Computed values

Ge2Si [P-3m1], Li_i (q = 0) center, calculated in a cell of 24 atoms / WC / theoretical widest gap near the Fermi level: 0.332 eV / theoretical gap between filled and empty levels: 0.000 eV
CdS5Se3Zn7 [P3m1], Sb_S center (site 2 of 5), substituted fraction x = 1/15 / hybrid DFT (HSE06) (remark: doubtful: the k-mesh, or the interpolation on it, may be too coarse) / theoretical widest gap near the Fermi level: 2.059 eV / net spin moment of the cell: 0.000 μB / largest spin moment on one atom: 0.000 μB
Al2In4NP5 [Pm], P_i (q = 0) center, calculated in a cell of 24 atoms / hybrid DFT (HSE06) / theoretical widest gap near the Fermi level: 0.712 eV / theoretical gap between filled and empty levels: 0.712 eV / net spin moment of the cell: 1 μB / largest spin moment on one atom: 0.248 μB
Ge4SSe3 [Pm], Se_i (q = 0) center, calculated in a cell of 32 atoms / HSEsol / theoretical widest gap near the Fermi level: 1.296 eV / theoretical gap between filled and empty levels: 1.296 eV [lab value: GeS0.25Se0.75 (alloy, Pnma): band gap = 1.27 eV (nanostructure, diffuse reflectance)]
vacancy-ordered double perovskite potassium hexachlorotitanate / hybrid DFT (HSE06) / theoretical widest gap near the Fermi level: 3.453 eV / theoretical gap between filled and empty levels: 3.453 eV
cadmium silicon phosphide chalcopyrite, Zn_Si center, substituted fraction x = 1/8 / TM / theoretical widest gap near the Fermi level: 1.383 eV / theoretical gap between filled and empty levels: 0.000 eV [lab value: undoped CdSiP2 (I-42d): band gap = 2.2 eV]
GaLiO4Zn2 [I-42m], Al_Zn center, substituted fraction x = 1/8 / hybrid DFT (HSE06) / theoretical widest gap near the Fermi level: 3.325 eV / theoretical gap between filled and empty levels: 0.000 eV
La2PbSnO6 [R3], neutral Sn vacancy, 40-atom cell / hybrid DFT (HSE06) / theoretical widest gap near the Fermi level: 1.931 eV / theoretical gap between filled and empty levels: 1.931 eV
LaLuO3 (lanthanum lutetium oxide) [P63/mmc], V_Lu (q = 0) center, calculated in a cell of 30 atoms / DFT (PBEsol) / theoretical widest gap near the Fermi level: 3.156 eV / theoretical gap between filled and empty levels: 0.000 eV [lab value: LaLuO3 (Pnma): optical gap = 5.6 eV (at an unstated temperature, on a single crystal)]
ZnMoO4 [P2/c], W substituting for Zn, 1 in 4 / BEEF-vdW / theoretical widest gap near the Fermi level: 0.812 eV / theoretical gap between filled and empty levels: 0.296 eV [lab value: undoped ZnMoO4 (P2/c): band gap = 3.17 eV (powder, diffuse reflectance)]
O6PbSc2Zr [R3], V_Zr (q = 0) center, calculated in a cell of 70 atoms / DD-RSH-CAM / theoretical widest gap near the Fermi level: 2.990 eV / theoretical gap between filled and empty levels: 2.990 eV
As3In4P [P2221], Si_As center (site 3 of 3), substituted fraction x = 1/12 / hybrid DFT (HSE06) / theoretical widest gap near the Fermi level: 0.309 eV / theoretical gap between filled and empty levels: 0.000 eV / largest spin moment on one atom: 0.116 μB
O7Sc3V [C2221] / MN15 / theoretical widest gap near the Fermi level: 4.809 eV / theoretical gap between filled and empty levels: 4.809 eV
NiO6Y2Zn [R-3] / DD-RSH-CAM / theoretical widest gap near the Fermi level: 3.432 eV / theoretical gap between filled and empty levels: 3.432 eV
Cd3Hg3S5Te [P3m1], neutral Te interstitial, 36-atom cell / hybrid DFT (HSE06) / theoretical widest gap near the Fermi level: 0.478 eV / theoretical gap between filled and empty levels: 0.478 eV
CdGeO6Te [P312], N_O center, substituted fraction x = 1/18 / hybrid DFT (HSE06) / theoretical widest gap near the Fermi level: 2.810 eV / theoretical gap between filled and empty levels: 2.810 eV / net spin moment of the cell: 1 μB / largest spin moment on one atom: 0.626 μB
Ga7InS4Se4 [Pm], V_S (q = 0) center (site 2 of 4), calculated in a cell of 32 atoms / HSE06+D3(BJ) / theoretical widest gap near the Fermi level: 0.857 eV / theoretical gap between filled and empty levels: 0.857 eV
Cu2ZnSiS4 [Pmn21], Ge substituting for Si, 1 in 4 / GW (G₀W₀@HSE06) / theoretical widest gap near the Fermi level: 2.428 eV / theoretical gap between filled and empty levels: 2.428 eV [lab value: undoped Cu2ZnSiS4 (orthorhombic, wurtzite-derived, Pmn21): band gap = 3.04 eV]
chalcopyrite BCuS2, Cd_Cu center, substituted fraction x = 1/10 / r2SCAN+D3(BJ) / theoretical widest gap near the Fermi level: 1.815 eV / theoretical gap between filled and empty levels: 0.000 eV [lab value: BCuS2 (I-42d): optical gap = 3.61 eV (at an unstated temperature, by diffuse reflectance, on a powder)]
wurtz-stannite Ag2CdGeS4, vanadium at the Ag position, substituted fraction x = 1/8 / hybrid DFT (HSE06) (remark: doubtful: the moment doesn't fit the electron count, so bands are partly filled on this k-mesh) / theoretical widest gap near the Fermi level: 0.501 eV / theoretical gap between filled and empty levels: 0.000 eV / net spin moment of the cell: 3.75 μB / largest spin moment on one atom: 2.670 μB [lab value: undoped Ag2CdGeS4 (Pna21): band gap = 2.32 eV (UV/vis/NIR diffuse reflectance)]
F6SnSr [R-3], Sn_Sr (q = 0) center, calculated in a cell of 32 atoms / DFT (r2SCAN) / theoretical widest gap near the Fermi level: 4.491 eV / theoretical gap between filled and empty levels: 4.491 eV
CuIn3As2Te2 [P-4m2], Mn substituting for Cu, 1 in 4 / HISS (remark: doubtful: the moment doesn't fit the electron count, so bands are partly filled on this k-mesh) / theoretical widest gap near the Fermi level: 0.800 eV / theoretical gap between filled and empty levels: 0.000 eV / net spin moment of the cell: 4.75 μB / largest spin moment on one atom: 4.653 μB
Ca2IKO6 [R3], Ba_K center, substituted fraction x = 1/4 / hybrid DFT (HSE06) / theoretical widest gap near the Fermi level: 4.078 eV / theoretical gap between filled and empty levels: 0.000 eV
chalcopyrite magnesium silicon arsenide, Cl_As center, 5% Cl doping / DD-RSH-CAM / theoretical widest gap near the Fermi level: 1.671 eV / theoretical gap between filled and empty levels: 1.671 eV [lab value: undoped MgSiAs2 (I-42d): band gap = 1.83 eV]